First-principles data

With r2SCAN, we obtain for Hf$_{7}$Si (I4/mmm, #139) a mean atomic volume of 20.9 A^3/atom.

With vdW-DF2, we obtain for ordered Ga$_{0.875}$Al$_{0.125}$S (P3m1, #156) a mean atomic volume of 24.1 A^3/atom.

Calculations on xenon (Im-3m, #229) (under an applied pressure of 4.5 GPa) with r2SCAN+D3(BJ) yield a mean atomic volume of 41.7 A^3/atom.

With SOGGA, we obtain for GaRh$_{3}$C (Pm-3m, #221) a mean atomic volume of 12.6 A^3/atom.

Calculations on Ba2Al2O5 (P4/mmm) (at 20 GPa) with PBEsol yield a mean atomic volume of 11.7 A^3/atom.

With MACE-MPA-0 (machine-learned potential), we obtain for Li2WF6 (P312) (remark: doubtful: it relaxed to a cell whose proportions differ from the given one's by over 8%) a mean atomic volume of 12.0 A^3/atom.

With r2SCAN, we obtain for NiPd$_{3}$Fe$_{3}$Mn (Pmm2, #25) (biaxial ε$_{∥}$ = +1.6%, (001) plane) a mean atomic volume of 13.7 A^3/atom.

Calculations on SnNi$_{6}$Sr$_{2}$ (C2/m, #12) (-0.5% strain applied along the [100] axis) with SevenNet-l3i5 (machine-learned potential) yield a mean atomic volume of 16.9 A^3/atom.

With PBEsol, we obtain for Nb$_{2}$Ta$_{2}$CN$_{3}$ (Cm, #8) (-2% strain applied along the [100] axis) a mean atomic volume of 10.4 A^3/atom.

Calculations on AlNi$_{2}$V (P4/mmm, #123) with HSE06 yield a mean atomic volume of 11.6 A^3/atom.

With r2SCAN+rVV10, we obtain for Pb$_{2}$InYO$_{7}$ (Imma, #74) a mean atomic volume of 13.4 A^3/atom.

With r2SCAN, we obtain for ordered In$_{0.5}$Ga$_{0.5}$N (R3m, #160) a mean atomic volume of 13.5 A^3/atom.

Calculations on wurtzite-derived Zn$_{2}$PN$_{3}$ (-1.2% strain applied along the [100] axis) with PBEsol yield a mean atomic volume of 10.3 A^3/atom.

Calculations on In$_{4}$AuAg$_{2}$ (C2/m, #12) with r2SCAN yield a mean atomic volume of 23.1 A^3/atom.

With r2SCAN, we obtain for BiCd$_{2}$AcO$_{6}$ (R3, #146) (biaxial ε$_{∥}$ = -2.4%, (0001) plane) a mean atomic volume of 15.1 A^3/atom.

With PBEsol, we obtain for ordered AgIn$_{0.5}$Ga$_{0.5}$Se$_{0.5}$Te$_{1.5}$ (P1, #1) (P1 ordering, 67% unlike pairs) a mean atomic volume of 29.9 A^3/atom.

Calculations on face-centered cubic rhodium (+2.4% strain applied along the [111] axis) with PBEsol yield a mean atomic volume of 13.7 A^3/atom. In experiments on unstrained Rh (Fm-3m), the volume is 13.75 Å³/atom (diffraction).

Calculations on La4In3 (R-3) with PBEsol yield a mean atomic volume of 29.7 A^3/atom.

Calculations on TiNi5 (C2/m) with r2SCAN yield a mean atomic volume of 11.1 A^3/atom.

With MACE-MPA-0 (machine-learned potential), we obtain for α-VSr$_{2}$O$_{4}$ a mean atomic volume of 13.7 A^3/atom. When it is measured, the volume is 13.22 Å³/atom (diffraction).

With rev-vdW-DF2, we obtain for MoSe2 (P-6m2) (at 1.5 GPa) a mean atomic volume of 21.6 A^3/atom.

With PBEsol, we obtain for V$_{7}$Hf$_{2}$C$_{6}$ (P1, #1) a mean atomic volume of 10.9 A^3/atom.

With PBEsol, we obtain for Nb2NiAl3 (P63/mmc) (+2.4% biaxial strain in the (10-10) plane) a mean atomic volume of 15.1 A^3/atom.

With r2SCAN+D3(BJ), we obtain for SbP$_{5}$ (Cm, #8) (biaxial ε$_{∥}$ = -4.5%, (001) plane) a mean atomic volume of 19.2 A^3/atom.